Computed values

* Ga3NP2 [Imm2], on the lattice of Al3NP2: HSEsol theoretical lowest direct bandgap 1.218 eV
* Mg3BN3 [P4/mmm], at 4 GPa: DFT (LDA) theoretical VBM–CBM gap 0.28 eV
* HfTiCo2W2 [Imm2]: optB86b-vdW density of electronic states g(E) within roughly 0.2 eV on either side of the Fermi level 1.260 states/eV per atom
* orthorhombic Ga2NiCa [#63]: SevenNet-0 (machine-learned potential) atomic volume 18.3 A^3/atom; vs observed: volume 18.29 Å³/atom (293 K, diffraction)
* L12 Ir3Ti, at 10 GPa: hybrid DFT (HSE06) (remark: without LO-TO splitting) highest phonon wavenumber at q = 0 (without LO–TO splitting) 225 cm⁻¹
* rhombohedral SnCdLi2Br6 [#146], +0.75% biaxial strain in the (10-10) plane: DFT (r2SCAN) strain energy per atom 0.375 meV/atom, average in-plane stress (σ_xx + σ_yy)/2 (tensile > 0) 0.287 GPa
* hexagonal YFI2 [#194], -1.5% biaxial strain in the (11-20) plane: rVV10 strain energy per atom 2.398 meV/atom, average in-plane stress (σ_xx + σ_yy)/2 (tensile > 0) -0.935 GPa
* hexagonal Sc2AsTe [#194], -1% biaxial strain in the (0001) plane: PET-OMat-S (machine-learned potential) strain energy per atom 1.666 meV/atom, average in-plane stress (σ_xx + σ_yy)/2 (tensile > 0) -1.134 GPa
* Ta2W5 [I4/mmm]: hybrid DFT (HSE06) theoretical VBM–CBM gap 0.00 eV
* tetragonal NbHf2Sb [#123]: HISS density of electronic states g(E) within roughly 0.2 eV on either side of the Fermi level 0.472 states/eV per atom, mean Fermi velocity ⟨v_F⟩ 5.221 10⁵ m/s
* tetragonal SnPb3SeTe3 [#123], +1% biaxial strain in the (001) plane: DFT (PBEsol) atomic volume 32.3 A^3/atom
* NbRhCo4 [F-43m]: DFT (PBEsol) B_0 240 GPa
* orthorhombic Ag2BaSiSe4 [#23]: DFT (r2SCAN) ΔH_f -0.93 eV/atom
* monoclinic BaCO3 [#11], at 12 GPa: hybrid DFT (HSE06) theoretical VBM–CBM gap 6.65 eV
* rhombohedral ordered Cd0.25Zn0.75S0.75Se0.25 [#160], +4.5% shear strain between [0001] and [11-20]: B3PW91 theoretical VBM–CBM gap 2.62 eV
* rhombohedral Al2Ga2BP5 [#160], +0.5% biaxial strain in the (10-10) plane: DFT (r2SCAN) (remark: without LO-TO splitting) highest phonon wavenumber at q = 0 (without LO–TO splitting) 704 cm⁻¹